DFT results

As measured, FeCo2Ge (Fm-3m) has a saturation moment per atom of 1.425 μB (full-Heusler). GGA-PBEsol gives Heusler FeCo2Ge [Fm-3m] a net magnetic moment of 1.38 μB/atom.
GGA-PBE gives the (001) surface of orthorhombic CePtSi2 (cerium platinum silicide) [Cmcm] (film thickness 6.4 Å) a surface energy of 1.28 J/m2.
AM05 predicts that monoclinic MgCd2Zn3O6 (magnesium cadmium zinc oxide) [C2] has a mean electron effective mass of 0.13 m_e.
PET-OMat-S+D3(BJ) (machine-learned potential) gives a neutral As-on-P antisite in Al3PAs2 [P3m1] (24-atom cell, from the pure elements) a formation energy of 0.30 eV.
GGA-PBEsol gives the (010) surface of orthorhombic molybdenum diphosphide (MoP2) [Cmc2_1] (film thickness 5.6 Å) a mean distance to the nearest neighbour of 2.280 Å, a distance between the film's outermost nuclei of 4.543 Å and a shortest distance between two atoms of 2.197 Å.
GGA-PBE gives a neutral vacant O site (Va_O) (next to 2 Ge and 1 Sn) in orthorhombic SnGeO4 [Pmn2_1] (24-atom host supercell) a calculated widest gap near the Fermi level of 0.753 eV and a calculated gap between filled and empty levels of 0.753 eV.
GGA-PBE gives trigonal Ba3HfTi2O9 (barium hafnium titanium oxide) [P-3m1] a formation energy of -3.21 eV/atom.
r²SCAN gives a Re dopant on a Cr site (Re_Cr) in hexagonal Rb3Cr2Cl9 (rubidium chromium chloride) [P6_3/mmc] (on 1 of 4 sublattice sites) a lattice constant a of 7.052 Å, a lattice constant c of 17.68 Å, a mean distance from the doped site to its 6 nearest neighbours of 2.396 Å and a change in volume per atom of 0.237 %.
GGA-PBEsol gives the (010) surface of orthorhombic Y2Sc3N5 (yttrium scandium nitride) [Immm] (film thickness 4.6 Å) an ionization energy of 3.11 eV.
mBJ predicts that orthorhombic Si2GeSn [Pmm2] (-2.4% biaxial strain in the (001) plane, {001} in the parent tetragonal cell) has a calculated widest gap near the Fermi level of 0.388 eV and a calculated gap between filled and empty levels of 0.388 eV.
MEAM (force field) predicts that the (11-20) surface of 9R lithium metal (film thickness 7.7 Å) has a surface energy of 0.41 J/m2.
r²SCAN+rVV10 gives ScGeBiTe4 [R3m] a calculated band gap of 0.92 eV.